Calculated properties

1. Pb3SI3Br in P21/m: r²SCAN+rVV10 calculated band gap 2.2 eV
2. CsAgBr2 in Cmcm: r²SCAN volume 34 Å³ per atom [experimental value: volume = 33.86 Å³/atom (diffraction)]
3. BaSr3Nb2Mo2O12 in P-4: r²SCAN net moment 0.0 μB per atom
4. HfAuCd in P-62m: r²SCAN density 13.87 g/cm³, energy above competing phases 61 meV/atom, cohesive energy 3.95 eV/atom, states at Fermi level 0.42 per eV per atom
5. TlHg2SbTe4 in P-3m1: r²SCAN+rVV10 density 7.46 g/cm³, cohesive energy 2.23 eV/atom
6. Rb3(OH)3·2H2O in Pm: r²SCAN+rVV10 energy of formation -1.3 eV per atom
7. TiF4 in I4_1/amd, nonmagnetic calculation: r²SCAN+rVV10 energy of formation -3.6 eV per atom [experimental value: TiF4 (Pnma): formation enthalpy = -1650 kJ/mol, or -3.41 eV/atom (298 K)]
8. Li2CaCrO4 in I-42m: r²SCAN energy of formation -2.5 eV per atom
9. hocartite (Ag2FeSnS4): r²SCAN largest atomic moment 3.27 μB, magnetisation 0.00 T, lead of parallel spins over the best other order -11 meV per magnetic atom
10. KInGe2O6 in C2/c: r²SCAN net moment 0.0 μB per atom
11. RbZn2(BO3)F2 in R32: r²SCAN+rVV10 energy of formation -2.4 eV per atom
12. BaAgSeF in P4/nmm: r²SCAN+rVV10 net moment 0.0 μB per atom
13. Ra2NbMoO6 in Fm-3m: r²SCAN net moment 0.0 μB per atom
14. AuPO3 in Cc: HSE06 calculated least direct gap 3.62 eV, density 4.49 g/cm³, energy above competing phases 8 meV/atom
15. AlCr2WO8 in Imm2: r²SCAN+U (remark: the magnetic order is undecided) largest atomic moment 2.26 μB, magnetisation 0.49 T, lead of parallel spins over the best other order 1 meV per magnetic atom
16. CrP2 in Cmc2_1, nonmagnetic calculation: PBE volume 13 Å³ per atom
17. ThS2I2 in C2/m: r²SCAN+rVV10 volume 37 Å³ per atom
18. Rb2Ba2Bi4O11 in Pmm2: r²SCAN calculated band gap 0.1 eV
19. LiCu4FeO8 in C2/m: r²SCAN largest atomic moment 1.99 μB, magnetisation 0.43 T, size of the spin polarisation at Fermi level 97 %, lead of parallel spins over the best other order 4 meV per magnetic atom
20. TmPd4In3 in P4/mmm: PBE volume 19 Å³ per atom
21. K2CoMnS4 in C2, double counting: fixed, kelvin: 600: PBEsol+DMFT at 600 K with a fixed double counting, paramagnetic paramagnet's gap by DMFT 0.0 eV, paramagnet's largest lasting local moment along one axis by DMFT 2.3 μB, largest instantaneous local moment along one axis by DMFT 2.85 μB
22. MoTeSe in P-3m1: r²SCAN+rVV10 energy of formation -0.5 eV per atom
23. NaBa7Nd4Zn24 in Cm: r²SCAN volume 25 Å³ per atom
24. CsHfF5 in P4/mmm: PBE0 calculated band gap 9.5 eV
25. Co3O4 in C2/m: r²SCAN+U+rVV10 energy of formation -1.0 eV per atom [experimental value: Co3O4 (spinel, Fd-3m): formation enthalpy = -210 kcal/mol (298 K)]
26. Sm6Mo5Te28 in Cm: r²SCAN energy of formation -0.8 eV per atom
27. Zr2Cr3Ni in Cmcm: r²SCAN+rVV10 density 6.98 g/cm³, energy above competing phases 133 meV/atom, cohesive energy 4.71 eV/atom, states at Fermi level 0.73 per eV per atom
28. CsCl-type FeCo: r²SCAN bulk modulus 201 GPa [experimental value: bulk modulus = 188 GPa (300 K)]
29. LiBO2 in P2_12_12_1: r²SCAN calculated band gap 8.7 eV [experimental value: LiBO2 (P21/c): optical gap = 7.56 eV (vacuum-UV transmission cutoff)]
30. Cs3Mn2F9 in Cm: r²SCAN+U+rVV10 density 4.39 g/cm³, energy above competing phases 46 meV/atom
31. Li3YNiSi2 in P4/nmm: PBE volume 17 Å³ per atom
32. RbKMo2F6 in I4/mmm: r²SCAN+U density 3.89 g/cm³, energy above competing phases 298 meV/atom